First-principles data

crystal	space group	method	remark	result	measured
La₄Mn₃I	No. 229	GGA-PBE	-	ΔHf 0.15 eV per atom	-
AcHfF7	R3	r²SCAN	-	magnetization M 0.00 μB/atom	-
Sc5Re2C7	Cmmm	r²SCAN	-	theoretical density 6.63 g/cm3; energy relative to the most stable decomposition products -82 meV atom⁻¹; cohesive energy Ec 6.93 eV per atom; density of states at the Fermi level 0.18 per eV per atom	-
Li7CuFe2O10	P-1	r²SCAN+U	the magnetic order is undecided	largest atomic magnetic moment 2.54 μ_B; magnetisation μ0M 0.14 T; energy gain of the FM state over the most stable alternative spin configuration -3 meV per magnetic atom	-
K2NiF4-type Sr₂CoO₄	-	r²SCAN+rVV10	the magnetic order is undecided	largest atomic magnetic moment 1.68 μ_B; magnetisation μ0M 0.27 T; abs(P(EF)) 66 %; energy gain of the FM state over the most stable alternative spin configuration 1 meV per magnetic atom	-
Mo2CrP	I-42m	GGA-PBE	-	ΔHf -0.30 eV per atom	-
TaTc	No. 221	r²SCAN+rVV10	-	volume per atom 15.8 Å³ per atom	volume 15.96 Å³/atom (diffraction)
Cs₂AgScI₆	No. 225	r²SCAN	-	theoretical density 4.70 g/cm3; energy relative to the most stable decomposition products 28 meV atom⁻¹; cohesive energy Ec 2.95 eV per atom	-
Pr₂Cu₄As₅	No. 139	r²SCAN	-	ΔHf -0.69 eV per atom	-
Gd₂MgPd₂	No. 127	r²SCAN	the magnetic order is undecided	magnetization M 2.97 μB/atom	-
Na₅Co₂F₁₂	No. 2	r²SCAN+U	-	theoretical density 3.20 g/cm3; energy relative to the most stable decomposition products 1 meV atom⁻¹	-
TlAlCrF₇	No. 2	r²SCAN+rVV10	-	ΔHf -3.23 eV per atom	-
LaMnNi4	P6222	r²SCAN	-	volume per atom 14.8 Å³ per atom	-
Cs2CrSnCl6	I4/mmm	HSE	-	magnetization M 0.40 μB/atom	-
ZnInGaTe₄	No. 82	r²SCAN	-	theoretical density 5.56 g/cm3; energy relative to the most stable decomposition products 3 meV atom⁻¹; cohesive energy Ec 2.74 eV per atom	-
SrCuTeF	No. 129	r²SCANh	-	magnetization M 0.00 μB/atom	-
Sr₂AlOsO₆	No. 65	r²SCAN	-	magnetization M 0.00 μB/atom	-
La₂Ta₄O₁₃	No. 139	r²SCAN	-	theoretical density 8.14 g/cm3; energy relative to the most stable decomposition products 102 meV atom⁻¹; cohesive energy Ec 7.31 eV per atom	-
Be₂PtS₃	No. 115	HSE	-	computed minimum direct band gap 2.03 eV	-
RaMn(CO₃)F₂	No. 176	r²SCAN	-	volume per atom 13.5 Å³ per atom	-
Y₃Fe₂AlSi₂	No. 63	r²SCAN	-	theoretical density 4.85 g/cm3; energy relative to the most stable decomposition products 117 meV atom⁻¹; cohesive energy Ec 4.81 eV per atom; density of states at the Fermi level 0.66 per eV per atom	-
VNiSi	No. 62	r²SCAN	-	shear modulus 99 GPa; Young's modulus 248 GPa	-
MnSeO₃	No. 148	r²SCAN+U	-	magnetization M 0.00 μB/atom	-
LuPd₃S₄	No. 223	GGA-PBE	-	theoretical density 6.96 g/cm3; energy relative to the most stable decomposition products 38 meV atom⁻¹; cohesive energy Ec 4.28 eV per atom; density of states at the Fermi level 0.45 per eV per atom	-